First-principles data

Crystal & Space group & Case & Method & Remark & Calculated band gap [eV] & measured \\
\hline
PtNiSi & F$\bar{4}$3m & - & vdW-DF2 & - & 0.00 & PtNiSi (P-62m): band gap = 0 eV (metallic, no gap) \\
WSSe & P3m1 & - & HSE06 & - & 1.30 & WSSe (P3m1): optical gap = 1.84 eV (film, 1 layer, photoluminescence band centre) \\
GeWO$_{5}$ & Pmm2 & cell parameters taken from SnWO$_{5}$ & PBE & - & 0.00 & - \\
Ti$_{4}$ZrSe$_{10}$ & P$\bar{3}$m1 & cell parameters taken from Hf$_{4}$ZrSe$_{10}$ & LDA & - & 0.00 & - \\
SnSiO$_{4}$ & Cmmm & applied [100]–[010] shear of +6.75% & PBEsol & - & 2.15 & - \\
SnGe$_{2}$SiO$_{8}$ & C2/m & - & PBE0@PBE & - & 4.87 & - \\
pyrite-type HAlO$_{2}$ & - & starting from the Pa-3 structure & HSE06@PBE & - & 7.33 & - \\
CuInTe$_{2}$ & C2/m & - & PBE & - & 0.00 & CuInTe2 (chalcopyrite, I-42d): band gap = 0.98 eV \\
Au$_{2}$PbS$_{3}$ & Cc & uniaxial strain ε = +0.5% along [010] & optB86b-vdW & - & 0.33 & - \\
cubic Li$_{2}$S & - & - & HSE06 & - & 4.35 & - \\
HfZrO$_{4}$ & Pmmn & (001) plane strained biaxially by +2%, remaining dimensions unchanged & vdW-DF-cx & - & 3.80 & - \\
Al2AsSb & R3m & - & LDA & - & 0.33 & - \\
CoNi3Si8 & C2/m & +1.2% shear strain between [010] and [100] & LDA & - & 0.00 & - \\
W4S5Se3 & Pm & Pm order with 40% unlike pairs & GFN1-xTB (tight binding) & - & 1.56 & - \\
ZnAl4 & Ccce & - & LDA (VWN) & - & 0.00 & - \\
SnC & P6$_{3}$mc & - & HSEsol & - & 1.54 & - \\
MnO & P4$_{2}$/mmc & - & PBE & not the ground state & 0.00 & MnO (manganosite, Fm-3m): band gap = 3.6 eV \\
TlInAsCl & Fmmm & - & PBE & - & 0.00 & - \\
AlBAs2 & - & sheet & PBE & - & 1.45 & - \\
W$_{4}$Se$_{5}$Te$_{3}$ & P3m1 & uniaxial strain ε = -1.5% along [1$\bar{1}$00] & r2SCAN+rVV10 & - & 0.71 & - \\
WMo3S8 & Pmm2 & - & HSE06@PBE & - & 1.38 & - \\
Ga$_{3}$P$_{2}$As & I$\bar{4}$m2 & - & PBE & - & 1.35 & - \\
NbCoNiAl & P4mm & - & PBE & - & 0.00 & - \\
BaSrRu2O6 & Imm2 & at 5 GPa & r2SCAN & - & 0.00 & - \\
tetragonal BaHf$_{2}$O$_{6}$Sr & P4/mmm & under biaxial strain of +2% in the (001) plane, other dimensions fixed & HSE06@PBE & - & 5.22 & - \\
MgZn3O4 & P-4m2 & +4.5% uniaxial strain along [110] & PBE0+D3(BJ) & - & 3.57 & MgZn3O4 (alloy, P63mc): band gap = 3.83 eV (film, optical absorption) \\
h-BN & P63/mmc & started as P63/mmc & HSE06 & - & 4.78 & band gap = 6.4 eV (hexagonal, approximate) \\
Ga$_{3}$AlN$_{4}$ & Cm & +2.4% strain along the [001] axis, no transverse cell relaxation & PBEsol & - & 2.19 & Al0.25Ga0.75N (alloy, amorphous): optical gap = 4.1 eV (film, from transmission cutoff near 300 nm, UV-visible transmission) \\
γ-TiAl & P4/mmm & - & LDA & - & 0.00 & TiAl (phase not stated): band gap = 0 eV (metallic, no gap) \\
tetragonal BaTiO$_{3}$ & P4mm & - & mBJ & - & 2.78 & band gap = 3.1 eV (undoped, approximate) \\
C15 CaAl$_{2}$ & Fd$\bar{3}$m & - & SCAN & - & 0.00 & - \\
ScAlN$_{2}$ & P4/mmm & +1.2% isotropic strain within the (100) plane & PBEsol & - & 0.54 & - \\